At the r2SCAN level, KPd2SiTe4 (I-42m) shows a formation energy from the elements of -0.36 eV/atom.
According to HSE06, Cd2Ta2O7 (Fd-3m) has a formation energy from the elements of -2.33 eV/atom.
At the r2SCAN level, K2C2 (I4_1/acd) shows a formation energy from the elements of 0.14 eV/atom.
At the r2SCAN level, LaCuIn (P-62m) shows a formation energy from the elements of -0.46 eV/atom.
According to r2SCAN, NbPb8Se (P-3m1) has a formation energy from the elements of -0.12 eV/atom.
According to PBE, Sb2O2(SO4) (P21212) (no spin) has a formation energy from the elements of -1.31 eV/atom.
According to r2SCAN, NdMnRh3B (P6/mmm) has a formation energy from the elements of -0.68 eV/atom.
According to r2SCAN, VRe3 (Fm-3m) (spin-restricted) has a formation energy from the elements of -0.12 eV/atom.
At the r2SCAN level, BaCuBS3 (P21/c) shows a formation energy from the elements of -1.10 eV/atom.
According to r2SCAN, CsLi3Cd2Se4 (I-4m2) has a formation energy from the elements of -1.19 eV/atom.
At the PBE level, K2NiF6 (Fm-3m) shows a formation energy from the elements of -2.23 eV/atom. In the lab, K2NiF6 (Fm-3m) shows a formation enthalpy of -1963 kJ/mol (at 298 K, by solution calorimetry).
According to r2SCAN+rVV10, BaAg2GaS4 (I-42m) has a formation energy from the elements of -0.98 eV/atom.
At the HSE06 level, NiCoO2 (R-3m) shows a formation energy from the elements of -1.47 eV/atom.
According to r2SCAN+rVV10, Na3AgAu2Bi2 (C2/m) has a formation energy from the elements of -0.29 eV/atom.
At the r2SCAN+rVV10 level, As5N2S8Br5 (P1) shows a formation energy from the elements of -0.04 eV/atom.
According to r2SCAN+rVV10, La2Mn2O3Se2 (I4/mmm) has a formation energy from the elements of -2.58 eV/atom.
At the r2SCAN level, CsMoCl6 (R-3m) shows a formation energy from the elements of -1.40 eV/atom.
According to r2SCAN+U+rVV10, CrMoCl6 (R-3) has a formation energy from the elements of -1.28 eV/atom.
According to r2SCAN+U, Ba4Co3O7 (I-43m) has a formation energy from the elements of -2.06 eV/atom.
According to r2SCAN, Ca2WPN5 (Ima2) has a formation energy from the elements of -1.04 eV/atom.
According to r2SCAN+U, Na3CoF6 (P-1) has a formation energy from the elements of -2.69 eV/atom.
According to r2SCAN, LiN3 (C2/m) has a formation energy from the elements of -0.16 eV/atom. Experiment gives LiN3 (C2/m) a formation enthalpy of 2.6 kcal/mol (298 K).
At the r2SCAN level, Ni2MnIrO6 (R3) shows a formation energy from the elements of -1.31 eV/atom.
According to r2SCAN+rVV10, KF·5H2O (P1) (spin-restricted) has a formation energy from the elements of -1.27 eV/atom.